First-principles data

When In5SbS4Te5 [#156] (on the lattice of Bi5SbS4Te5) is calculated with GAM, the density of states within about 0.4 eV of the Fermi level is 0.317 states/eV per atom. When bcc Nb (-0.8% biaxial strain in the (110) plane) is calculated with rev-vdW-DF2, the density of states within about 0.2 eV of the Fermi level is 1.576 states/eV per atom, the mean Fermi velocity is 5.436 10⁵ m/s, the energy relative to the unstrained cell is 1.215 meV/atom and the mean in-plane stress, positive in tension is -1.325 GPa. We ran HISS on TiNb2WCo2 [#107] (+3% biaxial strain in the (001) plane) and found that its computed band gap is 0.00 eV. When CuGaO2 [#6] is calculated with DFT (PBEsol), the net magnetic moment is 0.02 μB/atom. Experimentally, SnS2 (P-3m1) has a smallest direct gap of 2.88 eV (optical measurement). When 4H-SnS2 [P63mc] is calculated with rev-vdW-DF2, the computed smallest direct gap is 1.328 eV. When CrIrTe [Cmcm] (at 4 GPa) is calculated with r²SCAN+D3(BJ), the volume is 18.7 Å³/atom. We ran DFT (PBEsol) on Mn3FeRu12 [#229] and found that its density of states within about 0.4 eV of the Fermi level is 1.050 states/eV per atom and its spin polarisation near the Fermi level is 2.04 %. When ScAg2O4 [#88] (+2% biaxial strain in the (001) plane, other dimensions held) is calculated with PET-OMat-S (machine-learned potential), the energy relative to the unstrained cell is 8.959 meV/atom and the mean in-plane stress, positive in tension is 5.796 GPa. When Rb2CuNiF6 [Fm-3m] is calculated with TASK, the computed band gap is 0.00 eV. We ran DFT (r2SCAN) on a two-dimensional structure of Hf4Se3Te5 and found that its ionization energy is 4.92 eV. When PtCu6Al [P-6m2] is calculated with PET-OMat-S (machine-learned potential), the elastic constant C44 is 36.25 GPa, the Poisson's ratio (Hill average) is 0.372, the longitudinal speed of sound in a polycrystal is 4.497 km/s, the transverse speed of sound in a polycrystal is 2.029 km/s and the elastic Debye temperature is 291.9 K. We ran DFT (r2SCAN) on Hf2Ir2Co2InGa [#115] (-1% biaxial strain in the (001) plane) and found that its strain normal to the (001) plane is 0.854 %.